## Ti₂Ag [I4/mmm], [100] axis strained uniaxially by +1%
MACE-MPA-0 (machine-learned potential) results
lowest zone-center optical phonon frequency (negative if imaginary): 113.5 cm-1

## KLi2AsS4 [I-42m]
SevenNet-0 (machine-learned potential) results
remark: without LO-TO splitting
ω_max(Γ): 357 cm-1

## manganese aluminum [Pm-3m]
LDA results
remark: without LO-TO splitting
ω_max(Γ): 353 cm-1

## vanadium monophosphide [P-6m2]
PET-MAD-S 1.6 (machine-learned potential) results
volume per atom: 13 Å^3/atom
lab value: VP (P63/mmc): volume 13.62 Å³/atom (diffraction)

## Ba₂MgCrO₆ [Fm-3m]
HSE results
lowest zone-center optical phonon frequency (negative if imaginary): 127.8 cm-1

## Ta₃Ge₅As [C2]
r²SCAN results
volume per atom: 16 Å^3/atom

## CSi₄ [C2/m]
OFR2 results
electronic density of states near the Fermi level (within about 0.2 eV): 0.067 states/eV per atom

## ordered In₀.₄Ga₀.₆P₀.₆As₀.₄ [R3m], (11-20) plane strained biaxially by +1.5%
HSE03 results
volume per atom: 24 Å^3/atom

## GeSSe [I2₁2₁2₁]
GGA-PBEsol results
remark: without LO-TO splitting
ω_max(Γ): 378 cm-1

## Ni2Li [P-3m1]
LDA results
remark: doubtful
magnetic moment per atom: 0.2 Bohr magnetons per atom

## PtNi₂Ga [P4/mmm]
HSE results
lowest zone-center optical phonon frequency (negative if imaginary): 107.7 cm-1

## HgZn3Te4 [R3m]
DD-RSH-CAM results
calculated min. direct gap: 1.449 eV